First-principles data

According to hybrid DFT (HSE06), GeLi<sub>2</sub>PbS<sub>4</sub> (I-4) (-1% (001) biaxial strain) has a calculated direct band gap of 2.580 eV.
According to DFT (PBEsol), Mg2Zn2SeTe3 (Pmm2) (+3.6% shear strain between [001] and [010]) has a calculated direct band gap of 1.173 eV.
According to B3LYP, CuInW2O8 (C2/c) has a calculated direct band gap of 1.954 eV.
According to HSE03, LaNaO<sub>6</sub>Ti<sub>2</sub> (P4/mmm) has a calculated direct band gap of 3.421 eV.
At the MS2 level, zinc-blende CSi (+2% equibiaxial strain in (001), other strain components zero) shows a calculated direct band gap of 4.812 eV. Measurements on unstrained CSi (3C, F-43m) find a smallest direct gap of 6.0 eV (298 K).
According to HSEsol, orthorhombic BaO<sub>3</sub>Ti (-4.5% equibiaxial strain in (010), other strain components zero) has a calculated direct band gap of 3.835 eV. When unstrained BaO3Ti (tetragonal, P4mm) is measured, the smallest direct gap is 3.13 eV (single crystal, 298 K, from k^2 extrapolation, optical absorption edge).
At the DFT (PBE) level, K<sub>5</sub>LiSe<sub>3</sub> (P-62m) (P = 3 GPa) shows a calculated direct band gap of 1.551 eV.
At the HSE06@PBE level, a free-standing 2D crystal of Sb<sub>2</sub>SeTe<sub>2</sub> (+1% uniaxial strain along the shortest lattice vector, other dimensions fixed) shows a calculated direct band gap of 1.165 eV.
According to PBE0@PBE, β-quartz O<sub>2</sub>Si (P = 4 GPa) has a calculated direct band gap of 8.561 eV. Experiment gives O2Si (P42/mnm) at ambient pressure an optical gap of 8.75 eV (single crystal, 290 K, optical absorption threshold).
According to PBE0@PBE, Se<sub>8</sub>Sn<sub>3</sub>Zr (P-3m1) (+0.75% (0001) biaxial strain) has a calculated direct band gap of 1.852 eV.
At the HSE06@PBE level, As<sub>5</sub>GaSr<sub>6</sub> (P6<sub>3</sub>/mcm) shows a calculated direct band gap of 1.481 eV.
At the GW (G₀W₀@PBEsol) level, Cu2WS2Se2 (Fmm2) (at 6 GPa) shows a calculated direct band gap of 1.723 eV.
At the HSEsol level, O<sub>6</sub>Pb<sub>2</sub>SnTi (Fm-3m) (under uniaxial strain of +2% in the [110] direction) (remark: doubtful: the step to a band edge, which was taken from another method's bands, may not hold here) shows a calculated direct band gap of 4.026 eV.
According to DFT (LDA), Ta2O5 (Cmmm) has a calculated direct band gap of 2.675 eV. Measurements on Ta2O5 (Amm2) find a band gap of 4.0 eV (powder, diffuse reflectance).
According to AM05, AuAlO2 (R-3m) (started as R-3m) has a calculated direct band gap of 1.925 eV.
At the PBE0@PBE level, SSeSi (P3m1) shows a calculated direct band gap of 2.912 eV.
At the DFT (PBEsol) level, CSe2 (Ima2) shows a calculated direct band gap of 1.365 eV.
At the DFT (PBE) level, Ba<sub>2</sub>O<sub>6</sub>PbTi (Fm-3m) shows a calculated direct band gap of 1.282 eV.
According to DFT (LDA), AlGaO<sub>3</sub> (Pmn2<sub>1</sub>) (-1% (001) biaxial strain) has a calculated direct band gap of 2.490 eV. When AlGaO3 (alloy, R-3c) is measured, the band gap is 6.45 eV (film, XPS energy-loss onset).
According to PW91, Pb<sub>5</sub>STe<sub>4</sub> (I4/mmm) has a calculated direct band gap of 0.495 eV.
At the B3PW91 level, oldhamite (CaS) shows a calculated direct band gap of 5.199 eV. As measured, it has a smallest direct gap of 5.34 eV (NaCl type, single crystal, 2 K, direct gap at X point).
According to DFT (PBEsol), Ga<sub>5</sub>InN<sub>6</sub> (Cm) (-0.5% (001) biaxial strain) has a calculated direct band gap of 1.258 eV.
At the HSE06@PBE level, CdClCsI<sub>2</sub> (Pmmm) (-0.5% (010) biaxial strain) shows a calculated direct band gap of 2.546 eV.
According to DFT (PBEsol), α-N<sub>4</sub>Si<sub>3</sub> (P31c) (+1% (11-20) biaxial strain) has a calculated direct band gap of 4.644 eV. In the lab, unstrained N4Si3 (P31c) shows an optical gap of 5.6 eV (powder, diffuse reflectance edge).
According to HSE06@PBE, NbO<sub>5</sub>Ta (Pm) has a calculated direct band gap of 4.477 eV.
At the HSE06@PBE level, LaLiO<sub>8</sub>W<sub>2</sub> (I-4) shows a calculated direct band gap of 5.939 eV.
According to r2SCAN+rVV10, Sn2PtS4Se2 (P-3m1) has a calculated direct band gap of 1.440 eV.
At the hybrid DFT (HSE06) level, BaI<sub>2</sub>PY (P-6m2) (P = 6 GPa) shows a calculated direct band gap of 1.311 eV.
According to HSE06@PBE, B<sub>5</sub>InN<sub>6</sub> (Amm2) has a calculated direct band gap of 2.233 eV.
At the MS2 level, Ba<sub>2</sub>O<sub>6</sub>SnTi (Amm2) shows a calculated direct band gap of 3.076 eV.
At the DFT (PBEsol) level, Ge<sub>5</sub>Si<sub>4</sub>Sn (I-4) (+2% uniaxial deformation along [100], cell otherwise fixed) shows a calculated direct band gap of 0.844 eV.
At the DFT (PBE) level, AgCCd<sub>2</sub>Cl (P4/mmm) (+0.75% [100]/[001] shear strain) shows a calculated direct band gap of 0.684 eV.